HSE06 hybrid DFT predicts that RbLiBa2Th4CO3F12 (space group #12) has a theoretical lowest direct bandgap of 2.96 eV.
r2SCAN+rVV10 predicts that BiSnI5 (space group #12) has a theoretical lowest direct bandgap of 1.90 eV.
HSE06 hybrid DFT gives Mg4Co2TiO8 (space group I4/mmm) a theoretical lowest direct bandgap of 4.07 eV.
HSE06 hybrid DFT gives Li2PbTeO6 (space group #146) a theoretical lowest direct bandgap of 3.39 eV.
HSE06 hybrid DFT predicts that Na2Ga(SO4)F3 (space group Pbcn) has a theoretical lowest direct bandgap of 6.97 eV.
r2SCAN+U gives Li2MnZrO4 (space group #119) a theoretical lowest direct bandgap of 2.01 eV.
HSE06 hybrid DFT gives MoO3 (space group #40) a theoretical lowest direct bandgap of 4.57 eV. As measured, MoO3 (orthorhombic alpha-MoO3, Pnma) has a smallest direct gap of 3.2 eV (nanostructure, diffuse reflectance spectroscopy).
r2SCAN meta-GGA predicts that Ba2HfSnO6 (space group Fm-3m) has a theoretical lowest direct bandgap of 4.84 eV.